Computed values

With SevenNet-l3i5 (machine-learned potential), we obtain for Mg4MnS5 (P3m1) an elastic modulus C44 of 16.38 GPa, a Poisson's ratio (Voigt–Reuss–Hill average) of 0.356, an aggregate compressional wave velocity V_P of 5.974 km s⁻¹, a polycrystalline transverse sound velocity of 2.826 km s⁻¹ and an elastic-constant Debye temperature T_D of 333.8 K. With PET-OMat-S (machine-learned potential), we obtain for ordered Sc0.875In0.125N (R-3m) an elastic modulus C44 of 118.2 GPa, a Poisson's ratio (Voigt–Reuss–Hill average) of 0.217, an aggregate compressional wave velocity V_P of 8.796 km s⁻¹, a polycrystalline transverse sound velocity of 5.287 km s⁻¹ and an elastic-constant Debye temperature T_D of 766.6 K. With PET-OMat-S (machine-learned potential), we obtain for NbZr2CN2 (P3m1) an elastic modulus C44 of 164.7 GPa, a Poisson's ratio (Voigt–Reuss–Hill average) of 0.261, an aggregate compressional wave velocity V_P of 7.678 km s⁻¹, a polycrystalline transverse sound velocity of 4.368 km s⁻¹ and an elastic-constant Debye temperature T_D of 631.8 K. Calculations on Hg7S4Se3 (R3m) with PET-OMAD-S+D3(BJ) (machine-learned potential) yield an elastic modulus C44 of 10.48 GPa, a Poisson's ratio (Voigt–Reuss–Hill average) of 0.404, an aggregate compressional wave velocity V_P of 3.056 km s⁻¹, a polycrystalline transverse sound velocity of 1.229 km s⁻¹ and an elastic-constant Debye temperature T_D of 140.0 K. Calculations on CsAg3O2 (P-3m1) with PBE yield an elastic modulus C44 of 1.31 GPa. Calculations on O6Pb2SnTi (I4mm) with PBE yield an elastic modulus C44 of -2.27 GPa, a polycrystalline shear modulus in the Voigt-Reuss-Hill approximation of 18.65 GPa, a Young's modulus E in the Hill approximation of 51.17 GPa and a Poisson's ratio (Voigt–Reuss–Hill average) of 0.372. Calculations on YAgZnP2 (P3m1) with PET-MAD-S 1.6 (machine-learned potential) yield an elastic modulus C44 of 4.72 GPa, a Poisson's ratio (Voigt–Reuss–Hill average) of 0.404, an aggregate compressional wave velocity V_P of 4.409 km s⁻¹, a polycrystalline transverse sound velocity of 1.770 km s⁻¹ and an elastic-constant Debye temperature T_D of 222.2 K. Calculations on neodymium(III) selenide (Nd2Se3) (P-3m1) with SevenNet-0 (machine-learned potential) yield an elastic modulus C44 of 32.77 GPa, a Poisson's ratio (Voigt–Reuss–Hill average) of 0.378, an aggregate compressional wave velocity V_P of 3.317 km s⁻¹, a polycrystalline transverse sound velocity of 1.467 km s⁻¹ and an elastic-constant Debye temperature T_D of 160.7 K. With optB88-vdW, we obtain for Cu3Au-type TiZn3 an elastic modulus C44 of 68.34 GPa, a Poisson's ratio (Voigt–Reuss–Hill average) of 0.310, an aggregate compressional wave velocity V_P of 4.812 km s⁻¹, a polycrystalline transverse sound velocity of 2.525 km s⁻¹ and an elastic-constant Debye temperature T_D of 339.3 K. With PET-OMat-S (machine-learned potential), we obtain for CuNiRu2 (R-3m) an elastic modulus C44 of 91.09 GPa, a Poisson's ratio (Voigt–Reuss–Hill average) of 0.295, an aggregate compressional wave velocity V_P of 5.814 km s⁻¹, a polycrystalline transverse sound velocity of 3.133 km s⁻¹ and an elastic-constant Debye temperature T_D of 445.6 K. With PBE, we obtain for indium nitride (InN) an elastic modulus C44 of 47.12 GPa, a Poisson's ratio (Voigt–Reuss–Hill average) of 0.309, a theoretical Vickers hardness (H_v, empirical model) of 8.039 GPa, an aggregate compressional wave velocity V_P of 5.380 km s⁻¹, a polycrystalline transverse sound velocity of 2.830 km s⁻¹ and an elastic-constant Debye temperature T_D of 373.2 K. Experimentally, it has a Vickers hardness of 11.2 GPa and a Debye temperature of 660 K (298 K). Experimentally, InN (P63mc) has a C44 of 55 GPa (film, grazing-incidence inelastic x-ray scattering). Calculations on hafnium diboride (HfB2) (P6/mmm) (at the lattice parameters of AlB2) with PET-OMAD-S (machine-learned potential) yield an elastic modulus C44 of 369.8 GPa, a Poisson's ratio (Voigt–Reuss–Hill average) of 0.200, an aggregate compressional wave velocity V_P of 7.945 km s⁻¹, a polycrystalline transverse sound velocity of 4.864 km s⁻¹ and an elastic-constant Debye temperature T_D of 784.8 K. In the lab, unstrained HfB2 (P6/mmm) shows a Poisson's ratio of 0.12 (polycrystal) and a Debye temperature of 499 K (calorimetric, low-temperature heat capacity). Calculations on InN3Sc2 (P4/mmm) with PET-MAD-S 1.6 (machine-learned potential) yield an elastic modulus C44 of 142.6 GPa, a Poisson's ratio (Voigt–Reuss–Hill average) of 0.216, an aggregate compressional wave velocity V_P of 7.989 km s⁻¹, a polycrystalline transverse sound velocity of 4.810 km s⁻¹ and an elastic-constant Debye temperature T_D of 696.5 K. Calculations on AuLi3 (Fm-3m) with vdW-DF2 yield an elastic modulus C44 of 26.94 GPa and a Poisson's ratio (Voigt–Reuss–Hill average) of 0.343. With LDA, we obtain for In2SSe2 (P-3m1) an elastic modulus C44 of 6.06 GPa and a Poisson's ratio (Voigt–Reuss–Hill average) of 0.321. With PBE, we obtain for half-Heusler AuMgSn an elastic modulus C44 of 30.91 GPa, a Poisson's ratio (Voigt–Reuss–Hill average) of 0.324, an aggregate compressional wave velocity V_P of 3.553 km s⁻¹, a polycrystalline transverse sound velocity of 1.812 km s⁻¹ and an elastic-constant Debye temperature T_D of 212.5 K. With PET-OMat-S (machine-learned potential), we obtain for Co3IrSi4 (R3) an elastic modulus C44 of 95.45 GPa. With PBEsol, we obtain for L12 Pt3Zn (Pm-3m) an elastic modulus C44 of 111.4 GPa, a Poisson's ratio (Voigt–Reuss–Hill average) of 0.349, an aggregate compressional wave velocity V_P of 4.375 km s⁻¹, a polycrystalline transverse sound velocity of 2.104 km s⁻¹ and an elastic-constant Debye temperature T_D of 288.5 K. Calculations on Ru5Ta4Ti (P4/mmm) with PET-OMAD-S (machine-learned potential) yield an elastic modulus C44 of 83.18 GPa, a Poisson's ratio (Voigt–Reuss–Hill average) of 0.362, an aggregate compressional wave velocity V_P of 4.987 km s⁻¹, a polycrystalline transverse sound velocity of 2.318 km s⁻¹ and an elastic-constant Debye temperature T_D of 313.9 K. With PET-MAD-S 1.6 (machine-learned potential), we obtain for Ga2InN3 (P3m1) an elastic modulus C44 of 67.41 GPa, a Poisson's ratio (Voigt–Reuss–Hill average) of 0.290, a theoretical Vickers hardness (H_v, empirical model) of 12.33 GPa, an aggregate compressional wave velocity V_P of 6.548 km s⁻¹, a polycrystalline transverse sound velocity of 3.563 km s⁻¹ and an elastic-constant Debye temperature T_D of 506.6 K. Calculations on GeSi4C5 (R3m) with PET-OMAD-S (machine-learned potential) yield an elastic modulus C44 of 142.5 GPa. Calculations on ZrW3O8 (P-4m2) with PET-OMat-S (machine-learned potential) (remark: doubtful: it relaxed to a cell whose proportions differ from the given one's by over 8%) yield an elastic modulus C44 of 22.76 GPa, a Poisson's ratio (Voigt–Reuss–Hill average) of 0.377, an aggregate compressional wave velocity V_P of 5.487 km s⁻¹, a polycrystalline transverse sound velocity of 2.439 km s⁻¹ and an elastic-constant Debye temperature T_D of 340.1 K. With LDA, we obtain for 4H-tin diselenide (P63mc) an elastic modulus C44 of 13.25 GPa. Calculations on C2NTi2V (P-3m1) with PET-OMAD-S (machine-learned potential) yield an elastic modulus C44 of 208.3 GPa, a Poisson's ratio (Voigt–Reuss–Hill average) of 0.231, an aggregate compressional wave velocity V_P of 9.696 km s⁻¹, a polycrystalline transverse sound velocity of 5.738 km s⁻¹ and an elastic-constant Debye temperature T_D of 900.8 K.